{"formula": "CaFeSi2O6", "sg": "C2/c", "case": "no spin", "experiment": "CaFeSi2O6 (C2/c): a = 9.843, b = 9.007, c = 5.24 Å (1.4 K, powder neutron diffraction, on the paper's own axes); CaFeSi2O6 (hedenbergite (diopside type), C2/c): density 3.632 g/cm³ (298 K, X-ray diffraction)", "xc": "r²SCAN", "lattice parameter a [Å]": 9.691, "length of lattice vector b [Å]": 8.797, "unit cell dimension c [Å]": 5.208, "ρ [g/cc]": 3.864, "average nearest-neighbor distance [Å]": 1.725}
{"formula": "Sc2Rh4CdAl", "sg": "P4/mmm", "xc": "MACE-MPA-0 (machine-learned potential)", "bulk modulus B_0 [GPa]": 153}